Computed values

Compound & Space group & Case & Method & Remark & Net magnetic moment [μB/atom] & measured \\
\hline
tetragonal FeIr3 & P4/mmm & +1.5% biaxial strain parallel to (001) & PBEsol & - & 0.00 & - \\
orthorhombic FeAu5 & Cmmm & - & PBEsol & - & 0.53 & - \\
triclinic Ba2LaRuO6 & P-1 & - & AM05 & not the ground state & 0.30 & - \\
NbTiMn4 & F-43m & on the lattice of HfTiMn4 & r²SCAN & doubtful & 0.91 & - \\
rhombohedral Au2RuBr6 & R-3 & keeping the Ag2RuBr6 lattice & r²SCAN & - & 0.22 & - \\
tetragonal FeCo2GaC & P4/mmm & - & LDA & - & 0.16 & - \\
L21 MnCu2Al & - & - & LDA & - & 0.81 & saturation moment per atom 0.95 μB (moment per Mn) \\
tetragonal Mn3AgAs & P-4m2 & - & PBEsol & - & 0.00 & - \\